Computed values

We ran PET-MAD-S 1.6 (machine-learned potential) on the (10-10) surface plane of 1T-PdTe2 (14.2 Å film) and found that its surface formation energy is 0.32 J m⁻². We ran DFT-PBE on Cs2AgTiF6 (cesium silver titanium fluoride) in Fm-3m (remark: doubtful) and found that its electronic DOS in a window of about ±0.4 eV centered on the Fermi energy is 0.421 states/eV per atom and its spin polarization near E_F is 90.82 %. We ran DFT (LDA) on the (001) surface of MoPt in Pmma (14.7 Å film) and found that its computed band gap E_g is 0.00 eV. When clinoenstatite-type GeMgO3 is calculated with DFT (r2SCAN) (remark: doubtful: it includes the strain energy of another functional's geometry), the enthalpy of formation is -2.37 eV atom⁻¹. In experiments on GeMgO3 (phase not stated), the formation enthalpy is -1208.3 kJ/mol (298 K). When the neutral V(Mg) defect in MgTe (magnesium telluride) in Cmc2_1 (under +1.5% of biaxial strain in the (10-10) plane, 32-atom cell) is calculated with DFT-PBE, the total magnetic moment per cell is 2.001 μB and the maximum atom-resolved spin moment is 0.225 μB. We ran DFT-PBEsol on OS5Si2Sn in P1 and found that its density is 2.971 g/cm3, its mean nearest-neighbour (NN) spacing is 2.003 Å, its a-axis lattice constant is 5.471 Å, its unit-cell parameter b is 5.983 Å, its c is 6.733 Å and its average nearest-neighbor distance for oxygen atoms is 1.651 Å. We ran r2SCAN+rVV10 on a freestanding sheet of SeTeZr in P3m1 (1 layer) and found that its cleavage energy E_cl is 0.30 J m⁻². We ran AM05 on Bi substituting for Si in Y5Si3 in P63/mcm (16.7% Bi) and found that its electronic DOS in a window of about ±0.4 eV centered on the Fermi energy is 0.690 states/eV per atom. We ran PBE+D3 on 2H β-GaSe and found that its computed lowest direct band-gap energy E_dir is 0.850 eV. In experiments on it, the smallest direct gap is 1.97 eV (powder, diffuse reflectance). We ran DFT (LDA) on the (11-20) surface plane of ordered CdS0.5Se0.5 in R3m (8.6 Å film) (remark: doubtful: it includes the strain energy of another functional's geometry) and found that its surface formation energy is 0.44 J m⁻². When the (001) surface plane of rocksalt CTi in Fm-3m (17.2 Å film) is calculated with DFT-PBE, the surface formation energy is 1.62 J m⁻². As measured, CTi (Fm-3m) has a mean surface energy of 1.19 J/m² (polycrystal). We ran DFT-PBEsol on ordered Ga0.8Al0.2P in R3m and found that its directionally averaged hole effective mass (harmonic mean) is 0.231 m_e, its G_Hill is 51.69 GPa, its Hill-averaged Young's modulus is 129.1 GPa, its elastic tensor component C11 is 163.7 GPa and its elastic tensor component C12 is 51.55 GPa. We ran DFT-PBEsol on the neutral V(Si) defect (site 1 of 2) in ordered Hf0.5Zr0.5SiO4 in I-4m2 (36-atom cell, from the pure elements) and found that its energy of formation is 15.32 eV. When a freestanding sheet of Janus PtSSe (1 layer) is calculated with DFT (r2SCAN) (remark: doubtful), the electron affinity (EA) is 4.87 eV. We ran DFT (r2SCAN) on ordered TiTaSi1.5Ge0.5 in Pm and found that its a-axis lattice constant is 4.663 Å, its unit-cell parameter b is 3.519 Å and its c is 7.622 Å. When ordered Na2AuSb0.5As0.5 in Amm2 is calculated with PET-OMat-S (machine-learned potential), the G_Hill is 11.30 GPa, the Hill-averaged Young's modulus is 29.56 GPa, the maximum zone-centre phonon frequency ω_max of the modelled cell is 207.8 1/cm, the enthalpy of mixing ΔH_mix from the Cmcm end members Na2AuSb and Na2AuAs is 4.959 meV per atom, the Hill-averaged Poisson ratio is 0.308 and the longitudinal acoustic velocity (polycrystalline average) is 2.679 km/s. We ran DFT-PBE on the (010) surface plane of W2TiVO8 (tungsten titanium vanadium oxide) in Cmmm (3.4 Å film) (remark: doubtful) and found that its electronic DOS in a window of about ±0.2 eV centered on the Fermi energy is 0.961 states/eV per atom. We ran DFT-PBEsol on Sc substituting for Hf in Hf3InN4 in Pm-3m (1 in 24) and found that its a-axis lattice constant is 4.558 Å, its average distance from the impurity site to the 6 nearest atoms is 2.285 Å and its per-atom volume change ΔV/V_0 is -0.082 %. We ran DFT-PBEsol on the (100) surface plane of AgSi4 (silver silicide) in Fmmm (7.4 Å film) and found that its computed band gap E_g is 0.00 eV. We ran r2SCAN+D3(BJ) on the Sb(Se) defect (site 2 of 2) in ordered InTe0.25Se0.5S0.25 in P3m1 (1 in 8) (remark: doubtful: the moment doesn't fit the electron count, so bands are partly filled on this k-mesh) and found that its total magnetic moment per cell is 0.778 μB and its maximum atom-resolved spin moment is 0.116 μB. When As substituting for S (site 5 of 5) in Sn3S5Se in P3m1 (1 in 20) is calculated with DFT (LDA), the total magnetic moment per cell is 0.944 μB and the maximum atom-resolved spin moment is 0.162 μB. We ran DFT-PBE on a neutral Si-on-Ru antisite in RuPdSi4 in R-3m (24-atom cell) and found that its mean outward relaxation of the nearest neighbours around the defect is 0.071 Å and its max. displacement of host atoms is 0.075 Å. We ran PET-OMat-S+D3(BJ) (machine-learned potential) on the neutral As(P) defect in Al3As2P in P3m1 (24-atom cell, from the pure elements) and found that its energy of formation is 0.30 eV. When the (010) surface plane of ordered Zr0.6Ti0.4C in C2/m (6.9 Å film) is calculated with DFT-PBE, the surface formation energy is 1.54 J m⁻². When a freestanding sheet of STeW in R3m (2 layers) is calculated with r2SCAN+rVV10 (remark: doubtful), the E_vac − E_VBM is 3.27 eV. When the neutral Si(Mg) defect (next to 8 Li, 2 Mg and 4 Si) in Li2MgSi (lithium magnesium silicide) in P-43m (32-atom cell, from the pure elements) is calculated with DFT (r2SCAN) (remark: doubtful: it includes the strain energy of another functional's geometry), the energy of formation is 1.84 eV. When ordered NaTa0.5Nb0.5S3 in R3 is calculated with PET-OMat-S (machine-learned potential), the maximum zone-centre phonon frequency ω_max of the modelled cell is 448.1 1/cm. When the neutral V(Sn) defect (site 1 of 2) in GeN4SiSn in Pm (28-atom cell, from the pure elements) is calculated with PBE+D3 (remark: doubtful: it includes the strain energy of another functional's geometry), the energy of formation is 7.78 eV. We ran DFT (LDA) on a thin (010)-oriented layer of ordered Ta0.5Nb0.5N (about 12 Å thick (on the ordered crystal's own axes), with P for the outermost N) and found that its electronic DOS in a window of about ±0.2 eV centered on the Fermi energy is 0.513 states/eV per atom. When the (11-20) surface plane of LiCuS (lithium copper sulfide) in P6_3/mmc (7.8 Å film) is calculated with B3LYP, the E_vac − E_VBM is 6.39 eV. When the (010) surface plane of CSi in Cm (4.2 Å film) is calculated with MACE-MPA-0 (machine-learned potential), the surface formation energy is 1.25 J m⁻². In experiments on CSi (hexagonal, P63mc), the mean surface energy is 3 J/m². We ran DFT (r2SCAN) on a thin (001)-oriented layer of Ag-Cu-Sn compound AgCuSn (about 13 Å thick) and found that its electronic DOS in a window of about ±0.2 eV centered on the Fermi energy is 0.448 states/eV per atom.